Computed values

Compound & Space group & Case & Method & Remark & Result & experiment \\
\hline
BaS & No. 194 & starting from the NiAs-type structure & PBEsol & - & static ε$_{r}$ 15.5 & BaS (Fm-3m): static permittivity 11.3 \\
ScTe & No. 194 & under uniaxial strain of +2% in the [0001] direction & PBEsol & - & V/N 24.5 Å³ per atom & unstrained ScTe (P63/mmc): volume 24.71 Å³/atom (293 K, diffraction) \\
RuWN2 & P3m1 & - & r2SCAN & doubtful: it includes the strain energy of another functional's geometry & enthalpy of formation 0.12 eV/atom & - \\
ordered Ge$_{2.5}$Si$_{0.5}$N$_{4}$ & No. 82 & - & PBEsol & without LO-TO splitting & top zone-centre optical mode 865 cm⁻¹ & - \\
4H-Ge & - & +1% biaxial strain parallel to (0001) & PW91 & - & V/N 24.5 Å³ per atom & unstrained Ge (Fd-3m): volume 22.64 Å³/atom (298 K, diffraction) \\
TiMoS$_{4}$ & No. 187 & - & r2SCAN+D3(BJ) & doubtful & density of states within about 0.2 eV of the Fermi energy 0.145 states/eV per atom & - \\
TiNiSi$_{2}$ & No. 123 & (010) in-plane biaxial strain of +1.5%, no out-of-plane cell relaxation & PBEsol & - & density of states within about 0.2 eV of the Fermi energy 0.503 states/eV per atom; Fermi-surface average of v$_{F}$ 4.137 10⁵ m/s & - \\
MgZnCo$_{2}$F$_{10}$ & No. 5 & - & optB88-vdW & - & magnetic moment 0.57 μB per atom & - \\
ordered Sn$_{0.5}$Ge$_{0.5}$O$_{2}$ & No. 113 & - & r2SCAN & - & enthalpy of formation -1.84 eV/atom & - \\
NbW3TiN5 & P3m1 & - & PBE & - & enthalpy of formation -0.62 eV/atom & - \\
NbW2MoSe8 & Imm2 & +2.25% biaxial strain in the (010) plane & PBE+D3(BJ) & - & V/N 20.8 Å³ per atom & - \\
hexagonal CdS & - & strained +4.5% in shear between [0001] and [1$\bar{1}$00] & CHGNet 0.3.0 (machine-learned potential) & - & E$_{strain}$ 1.230 meV atom⁻¹; shear stress 0.400 GPa & - \\
CdBi2Se4 & - & sheet & revPBE+D3 & - & computed smallest direct gap 1.290 eV & - \\
ordered Cd$_{0.25}$Mg$_{0.75}$S & No. 38 & - & PBEsol & - & density 2.698 g/cc; average nearest-neighbor distance ⟨d$_{NN}$⟩ 2.443 Å; a 4.092 Å; cell parameter along the b axis 9.662 Å; cell length c 9.763 Å; average Mg-site bond length (4 nearest neighbors) 2.450 Å & - \\
NaHSO$_{4}$ & No. 14 & - & MACE-MPA-0 (machine-learned potential) & - & enthalpy of formation -1.68 eV/atom & NaHSO4 (P-1): formation enthalpy -1126.3 kJ/mol, or -1.6676 eV/atom (298 K) \\
V$_{2}$H & No. 21 & -2.4% biaxial strain parallel to (100) & r2SCAN & - & density of states within about 0.2 eV of the Fermi energy 0.610 states/eV per atom; Fermi-surface average of v$_{F}$ 3.430 10⁵ m/s; E$_{strain}$ 13.18 meV atom⁻¹; average in-plane normal stress (+ tensile, − compressive) -9.544 GPa & - \\
ordered Sn$_{0.25}$Si$_{0.75}$O$_{2}$ & No. 5 & - & SevenNet-l3i5 (machine-learned potential) & without LO-TO splitting & top zone-centre optical mode 1152 cm⁻¹ & - \\
Au2N3I & R-3m & - & SevenNet-l3i5 (machine-learned potential) & doubtful: it relaxed to a cell whose proportions differ from the given one's by over 8% & softest optical mode frequency at q = 0 (negative if unstable) -68.60 cm⁻¹ & - \\
In2GaScAs4 & P3m1 & - & PBEsol & - & V/N 26.8 Å³ per atom & - \\
ScIn$_{4}$Al$_{3}$N$_{8}$ & No. 6 & - & HSEsol & - & computed smallest direct gap 2.071 eV & - \\
GeBiInTe$_{4}$ & No. 119 & at 6 GPa & PBEsol & - & V/N 29.0 Å³ per atom & - \\
Ga$_{2}$Te$_{2}$ClI & - & freestanding sheet & PW91 & - & hole effective mass (harmonic mean over directions) 0.392 m_e & - \\
CrFeZnAl & No. 99 & - & SCAN & - & magnetic moment 1.32 μB per atom & - \\
Ba3Ti2SnO9 & Cmmm & +2% biaxial strain in the (001) plane & PBE & doubtful & CBM effective mass 1.48 m_e & - \\
Ta$_{2}$NbCN$_{2}$ & No. 6 & +3% biaxial strain parallel to (100) & PBE & - & a 5.180 Å; cell parameter along the b axis 3.023 Å; cell length c 5.459 Å; density 11.18 g/cc; average nearest-neighbor distance ⟨d$_{NN}$⟩ 2.110 Å; shortest N–X distance (X in the first shell) 2.039 Å & - \\
Y$_{3}$Pt$_{2}$Ga$_{9}$ & No. 71 & -0.5% biaxial strain parallel to (100) & PBE & - & longest Pt–X distance (X = first-shell neighbor) 2.646 Å; out-of-plane strain ε$_{⊥}$ for the (100) orientation 0.363 % & - \\
MnB$_{2}$ & No. 191 & -2.4% biaxial strain parallel to (11$\bar{2}$0) & optB88-vdW & not the ground state & magnetic moment 0.57 μB per atom & unstrained MnB2 (AlB2 type, P6/mmm): saturation moment per atom 0.0633 μB \\
GaAlB$_{2}$N$_{4}$ & No. 8 & +2.4% biaxial strain parallel to (001) & PBE & - & computed smallest direct gap 3.979 eV & - \\
In$_{3}$BAl$_{2}$N$_{6}$ & No. 8 & - & PET-OMAD-S (machine-learned potential) & - & enthalpy of formation -0.49 eV/atom & - \\
PbAs$_{2}$S$_{4}$ & No. 62 & +1.5% biaxial strain parallel to (010) & PBE & - & V/N 24.2 Å³ per atom & unstrained PbAs2S4 (Pnma): volume 23.16 Å³/atom (diffraction) \\
ordered PtIn$_{1.25}$Ga$_{0.75}$ & No. 215 & - & PBEsol & doubtful & density of states within about 0.4 eV of the Fermi energy 0.355 states/eV per atom & - \\
ScZn$_{2}$Se$_{3}$F & No. 187 & - & GW (G0W0 from PBE) & - & computed smallest direct gap 2.449 eV & - \\